First-principles data

| Formula | Space group | System | measured | Method | Remark | Result |
|---|---|---|---|---|---|---|
| RePt5 | P-62m, no. 189 | - | - | PET-OMAD-S (machine-learned potential) | - | minimum optical phonon frequency ω_min at the Γ point (imaginary modes negative) 73.78 cm-1 |
| RbKLi2Cd2Te4 | C222, no. 21 | - | - | HSE06 | - | atomic volume 32.3 Å³ per atom |
| Gd3SbO7 | Cmcm, no. 63 | - | - | PBEsol | - | net spin moment 1.91 μB/atom |
| ScInBr6 | Fm-3m, no. 225 | - | - | TASK | doubtful | harmonic mean of the directional hole effective masses 1.368 mₑ |
| Cu3CoPtNi | P4mm, no. 99 | - | - | LDA | - | DOS within ~0.2 eV of EF 1.107 states/eV per atom; spin polarisation near the Fermi level -60.06 %; maximum local spin moment 1.651 μB |
| La4BiS7 | P-4m2, no. 115 | P = 4 GPa | - | HSE06 | - | calculated band gap 0.00 eV |
| GaAl2P3 | P3m1, no. 156 | uniaxial [0001] strain of +0.8% | - | r2SCAN | without LO-TO splitting | highest phonon wavenumber at q = 0 (without LO–TO splitting) 448 cm-1 |
| TiSi | Cmmm | - | - | PBEsol | - | minimum optical phonon frequency ω_min at the Γ point (imaginary modes negative) 150.6 cm-1 |
| L12 CoPt3 | - | - | ordered moment = 1.64 μB (for Co, polarized neutron diffraction) | PBEsol | - | DOS within ~0.2 eV of EF 1.352 states/eV per atom; Fermi-surface average of vF 3.366 10⁵ m/s; spin polarisation near the Fermi level -41.21 %; maximum local spin moment 2.017 μB |
| LaYbSe2S | Cmc2_1, no. 36 | uniaxial [010] strain of +0.75% | - | HSE06 | - | first-shell Se bond distance (max.) 2.954 Å; average lateral strain -0.238 % |
| Mn3VRh4 | Im-3m, no. 229 | - | - | HISS | - | net spin moment 1.94 μB/atom |
| TiMoReS6 | Cm, no. 8 | - | - | r2SCAN+D3(BJ) | - | atomic volume 17.9 Å³ per atom |
| MoPF6 | R-3, no. 148 | - | - | mBJ | - | maximum local spin moment 2.674 μB |
| AgAlSnS4 | C2, no. 5 | - | - | HSE06 | - | calculated minimum direct energy gap 2.058 eV |
| AlBPSb | Pm, no. 6 | - | - | MS-B86bl | doubtful: it includes the strain energy of another functional's geometry | formation enthalpy 0.02 eV atom⁻¹ |
| PdPtZnTe6 | P312, no. 149 | - | - | PBEsol | - | ρ 8.584 g/cm3; mean nearest-neighbour (NN) spacing 2.698 Å; unit-cell parameter a 7.009 Å; c 5.148 Å; avg. NN distance at the Zn site (6 neighbors) 2.767 Å |
| Pt2NiAg3 | C2/m, no. 12 | - | - | PBEsol+DMFT | - | largest local d moment surviving at long times in the paramagnet 0.577 μB; instantaneous d-shell moment (maximum over sites) 1.048 μB; quasiparticle mass enhancement 1.976 |
| TiNb2Sn | P4_2/mmc, no. 131 | - | - | HSE06 | - | formation enthalpy -0.27 eV atom⁻¹ |
| Pb4MgS3Se2 | I4mm | +1.5% shear strain between [100] and [001] | - | r2SCAN+rVV10 | doubtful: the cells may differ in a second way, such as a distortion that only some of them made, so their differences needn't come from the stated change | harmonic mean of the directional hole effective masses 0.282 mₑ |
| Co2Cu3Al4 | Pmmm, no. 47 | - | - | PET-OMat-S (machine-learned potential) | without LO-TO splitting | highest phonon wavenumber at q = 0 (without LO–TO splitting) 382 cm-1 |
| Hf4Co2NiPt | Pm | at 5 GPa | - | r2SCAN | - | first-shell Ni bond distance (max.) 2.698 Å; volumetric strain -2.700 % |
| LuClAt2 | R3m, no. 160 | - | - | HSE06+D3 | - | electron effective mass 0.33 mₑ |
| MnGeSe4 | P2/m, no. 10 | moments aligned ferromagnetically | - | rev-vdW-DF2 | - | unit-cell parameter a 6.173 Å; lattice constant b 3.521 Å; c 6.338 Å; ρ 5.666 g/cm3; mean nearest-neighbour (NN) spacing 2.480 Å; β (conventional cell) 109.4 deg |
| Ga2Al3PAs4 | Imm2, no. 44 | - | - | GFN1-xTB (tight binding) | - | minimum optical phonon frequency ω_min at the Γ point (imaginary modes negative) 52.39 cm-1 |
| Pb3SiC | Cm, no. 8 | - | - | SevenNet-l3i5 (machine-learned potential) | doubtful: it relaxed to a cell whose proportions differ from the given one's by over 8% | minimum optical phonon frequency ω_min at the Γ point (imaginary modes negative) 10.09 cm-1 |
| 1T-niobium(IV) selenide | P-3m1, no. 164 | uniaxial [11-20] strain of +2.4% | - | PBEsol+DMFT | - | largest local d moment surviving at long times in the paramagnet 0.170 μB; instantaneous d-shell moment (maximum over sites) 1.708 μB; quasiparticle mass enhancement 1.132 |
| MnNiGe4 | P4/mmm, no. 123 | - | - | PET-OMat-S (machine-learned potential) | - | B0 111 GPa |
| tetragonal yttrium dicarbide | - | uniaxial [110] strain of -2% | unstrained YC2 (I4/mmm): band gap = 0 eV (a metal, no gap) | HSE06 | - | calculated band gap 0.00 eV |
| FeSi-type chromium monogermanide | - | uniaxial [111] strain of -1.5% | - | r2SCAN | - | DOS within ~0.2 eV of EF 0.538 states/eV per atom; spin polarisation near the Fermi level -36.18 %; maximum local spin moment 2.084 μB |
| LaFe2CoC | P4/mmm, no. 123 | - | - | PBEsol | doubtful: two programs disagree under PBEsol | net spin moment 0.34 μB/atom |
| mercury(I) fluoride (HgF) | I4/mmm, no. 139 | P = 0.5 GPa | - | GW (G₀W₀@r2SCAN) | - | calculated band gap 3.47 eV |
| scheelite-type calcium molybdenum oxide | I4_1/a, no. 88 | - | - | LAK | - | harmonic mean of the directional hole effective masses 2.147 mₑ |